compound; symmetry; theory; remark; Debye temperature from elastic wave velocities [K]; measured
NaKSbH; P3m1; DFT-PBEsol; -; 175.8; -
HfTiMnAu; P4mm; DFT-PBEsol; -; 254.3; -
ordered CsNa0.5Li0.5Se; P-4m2; DFT-PBEsol; -; 168.9; -
TaLi2CsS4; I-42m; DFT-PBEsol; -; 182.6; -
CuHf; P4/nmm; DFT-PBEsol; -; 293.4; -
ordered In0.5Ga0.5BSb2; Amm2; DFT-PBEsol; -; 266.4; -
MoVZr2; Fm-3m; BEEF-vdW; not the ground state; 293.8; -
ZrSiN2O; Cc; DFT (r2SCAN); -; 507.8; -
Ga5P2As3; C2; GFN1-xTB (tight binding); -; 312.0; -
ordered Si0.5Ge0.125Sn0.375; Cmm2; hybrid DFT (HSE06); -; 359.7; -
Sn2CdPbSe4; C2/m; DFT-PBEsol; -; 207.1; -
PtLa2Si3; Imm2; DFT-PBEsol; -; 332.4; LaPt0.5Si1.5 (alloy, hexagonal AlB2-type, P6/mmm): Debye temperature 353 K (calorimetric, specific heat)
InBi2AsTa4O16; P1; MACE-MPA-0 (machine-learned potential); -; 357.6; -
Al2Ga3AsN2P2; Cm; PET-OMAD-S (machine-learned potential); -; 470.4; -
In3PSb2; Imm2; DFT-PBEsol; -; 217.9; -
ZnBa2O2Cl2; C2/m; DFT-PBEsol; -; 233.5; -
Hf2SnSiO8; I-4m2; MACE-MPA-0 (machine-learned potential); -; 395.9; -
CsGaPH; P3m1; DFT (LDA); -; 288.3; -
PbSnCu4S6; Cm; DFT-PBEsol; -; 254.3; -
NbLuGe4; Amm2; DFT-PBEsol; doubtful: it relaxed to a cell whose proportions differ from the given one's by over 8%; 362.9; -
Mg5SrN2Sb2; I4/mmm; DFT-PBEsol; -; 449.1; -
Cu2PtLa; R3m; DFT-PBEsol; -; 230.9; -
Ca2Zn2O2SeTe; P3m1; DFT-PBEsol; -; 303.5; -
Ag2Ti; P6/mmm; DFT (LDA); -; 300.3; -